Simulation summary

| Formula | Symmetry | Case | experiment | Functional | Remark | Result |
|---|---|---|---|---|---|---|
| BLaPtRh2 | P4/mmm | - | - | optB88-vdW | - | D(E) averaged from about 0.4 eV below to about 0.4 eV above EF 0.252 states/eV per atom |
| MgSi | Pnma | - | - | DFT (r2SCAN) | - | D(E) averaged from about 0.4 eV below to about 0.4 eV above EF 0.259 states/eV per atom |
| Ge4MnTi7 | C2/m | -0.8% (001) biaxial strain | - | DFT-PBEsol | - | D(E) averaged from about 0.4 eV below to about 0.4 eV above EF 0.714 states/eV per atom; strain-induced change in total energy 2.137 meV atom⁻¹; mean in-plane stress (negative in compression) -2.969 GPa |
| CaGe | Cmcm | - | - | optB88-vdW | - | D(E) averaged from about 0.4 eV below to about 0.4 eV above EF 0.423 states/eV per atom |
| TiNi2 | Fd-3m | - | - | DFT (r2SCAN) | - | D(E) averaged from about 0.4 eV below to about 0.4 eV above EF 1.249 states/eV per atom; highest Gamma-point phonon wavenumber of the calculated cell 412.3 cm⁻¹ |
| Ag3Ba2Ca6Zn | I4mm | - | - | DFT (r2SCAN) | - | D(E) averaged from about 0.4 eV below to about 0.4 eV above EF 0.828 states/eV per atom; highest Gamma-point phonon wavenumber of the calculated cell 179.3 cm⁻¹; E_mix (ref. BaCa3Zn2 and BaCa3Ag2, both P4mm) 3.768 meV atom⁻¹ |
| In4N3Sb | Pmm2 | - | - | SCAN | - | D(E) averaged from about 0.4 eV below to about 0.4 eV above EF 0.162 states/eV per atom |
| In2O2SnTi5 | I4/mmm | - | - | DFT (r2SCAN) | - | D(E) averaged from about 0.4 eV below to about 0.4 eV above EF 0.787 states/eV per atom; highest Gamma-point phonon wavenumber of the calculated cell 542.5 cm⁻¹ |
| CoNi3Sc6Zn2 | I4mm | +1.6% (001) biaxial strain | - | TM | - | D(E) averaged from about 0.4 eV below to about 0.4 eV above EF 0.694 states/eV per atom |
| NiSi3Sr | Fmm2 | - | - | SG4 | - | D(E) averaged from about 0.4 eV below to about 0.4 eV above EF 0.305 states/eV per atom |
| eta-trimanganese dinitride | I4/mmm | -0.8% strain applied along the [001] axis | unstrained Mn3N2 (I4/mmm): ordered moment = 3.4 μB (for Mn, 11 K, neutron powder diffraction) | DFT (LDA) | - | D(E) averaged from about 0.4 eV below to about 0.4 eV above EF 0.459 states/eV per atom; highest spin magnetic moment among all atomic sites 3.500 μB |
| La8AgAuAl2 | I4/mmm | - | - | DFT (r2SCAN) | - | D(E) averaged from about 0.4 eV below to about 0.4 eV above EF 0.960 states/eV per atom |
| CoNiRu2Y8 | P422 | - | - | DFT-PBEsol | - | D(E) averaged from about 0.4 eV below to about 0.4 eV above EF 1.077 states/eV per atom; Hill-averaged shear modulus GH 10.75 GPa; VRH Young's modulus 30.76 GPa; highest Gamma-point phonon wavenumber of the calculated cell 187.6 cm⁻¹; E_mix (ref. Y4RuCo and Y4RuNi, both I422) -0.850 meV atom⁻¹; ν_VRH 0.431 |
| BaNi4Si4Sr3 | I4mm | 3 GPa | - | DFT-PBEsol | - | D(E) averaged from about 0.4 eV below to about 0.4 eV above EF 0.694 states/eV per atom |
| BaNbO8P2 | C2/m | +2.25% strain applied along the [100] axis | - | OFR2 | doubtful: a missing or small moment may come from starting with too little spin, or none | D(E) averaged from about 0.4 eV below to about 0.4 eV above EF 0.498 states/eV per atom |
| InSe4Ta | P2/c | +2% [100] uniaxial strain, lateral dimensions fixed | - | rev-vdW-DF2 | - | D(E) averaged from about 0.4 eV below to about 0.4 eV above EF 0.228 states/eV per atom |